DFT results

[PET-OMat-S (machine-learned potential)] In5GaAs2Sb4 [Cm, #8]: volume per atom = 33.0 A^3/atom
[HSE06] Sr4N2FI [R-3m]: volume per atom = 22.9 A^3/atom
[PET-OMAD-S (machine-learned potential)] In4GaScN6 [Pmm2, #25]: volume per atom = 14.5 A^3/atom
[WC] cubic perovskite rubidium lead trichloride: volume per atom = 35.9 A^3/atom
[r2SCAN+D4] C5H5FBrN [P2_1/m, #11]: volume per atom = 12.2 A^3/atom
[HSE06+D3] Bi3SbSe2Te4 [Pm, #6], -1% biaxial strain in the (010) plane: volume per atom = 31.6 A^3/atom
[rVV10] SnZnSeTe [R3m, #160]: volume per atom = 29.9 A^3/atom
[PET-OMat-S (machine-learned potential)] Pd2AgAuZn [Cmcm, #63]: volume per atom = 16.0 A^3/atom
[GGA-PBEsol] Cr3B4 [Immm, #71], at 12 GPa: volume per atom = 7.5 A^3/atom; vs experiment: Cr3B4 (Immm) at ambient pressure: volume = 8.20 Å³/atom (diffraction)
[PET-MAD-S 1.6 (machine-learned potential)] Mg3Hg3Se4Te2 [P3m1, #156], at 1 GPa: volume per atom = 29.5 A^3/atom
[SevenNet-0 (machine-learned potential)] SrCu3Al2 [P6/mmm, #191]: volume per atom = 17.4 A^3/atom
[SevenNet-l3i5 (machine-learned potential)] Co7Ni2Cu [P3m1, #156], at 8 GPa: volume per atom = 10.4 A^3/atom
[GGA-PBEsol] Li2SnSe2Te [Cmc2_1, #36], at 0.5 GPa: volume per atom = 26.7 A^3/atom
[GGA-PBEsol] La4CoAg2 [C2/m], at 6 GPa: volume per atom = 23.1 A^3/atom
[GGA-PBEsol] Na3Ag3As2 [R-3m, #166], +2.4% uniaxial strain along [1-100]: volume per atom = 22.8 A^3/atom
[PET-MAD-S 1.6 (machine-learned potential)] Ga5AlN3As3 [Cm, #8]: volume per atom = 16.2 A^3/atom
[GGA-PBEsol] TiFe4Zn [F-43m, #216] (remark: doubtful): volume per atom = 11.9 A^3/atom
[GGA-PBEsol] TaMnIr2 [Pmmm] (remark: not the ground state): volume per atom = 14.2 A^3/atom
[r2SCAN+rVV10] 2H-MoTe2 [P63/mmc]: volume per atom = 25.7 A^3/atom; vs experiment: volume = 24.96 Å³/atom (diffraction)
[GGA-PBEsol] Hg4STe3 [P-43m, #215]: volume per atom = 32.3 A^3/atom
[HSE06] SrCaTi2N4 [P4mm]: volume per atom = 13.9 A^3/atom
[GGA-PBEsol] CsNaMgPb [Ama2, #40]: volume per atom = 39.7 A^3/atom
[r²SCAN] UAuCu4 [F-43m, #216] (remark: doubtful): volume per atom = 15.0 A^3/atom
[r²SCAN] HfGa12 [Fm-3m, #225] (remark: doubtful: two programs disagree under PBEsol): volume per atom = 22.1 A^3/atom
[r²SCAN] W2Pd2AgAu [Imma, #74], at 8 GPa: volume per atom = 15.4 A^3/atom
[r²SCAN] MgPbHg2Te4 [I-42m, #121]: volume per atom = 38.0 A^3/atom
[r²SCAN] Pb3CdS2Se2 [R-3m]: volume per atom = 26.3 A^3/atom
[GGA-PBEsol] Ag8Cu [C2/m, #12]: volume per atom = 16.1 A^3/atom
[rigid-ion Morse (force field)] calcium ferrite-type CaAl2O4 [Pnma, #62], at 4 GPa: volume per atom = 9.2 A^3/atom; vs experiment: CaAl2O4 (P21/c) at ambient pressure: volume = 12.73 Å³/atom (diffraction)
[r²SCAN] In6TaVO8 [Pmm2, #25], +0.8% biaxial strain in the (001) plane: volume per atom = 19.3 A^3/atom
[r²SCAN] Pd5PbGe [P4/mmm, #123]: volume per atom = 16.6 A^3/atom
[SevenNet-0 (machine-learned potential)] TaNb3W2Mo6 [Immm]: volume per atom = 16.7 A^3/atom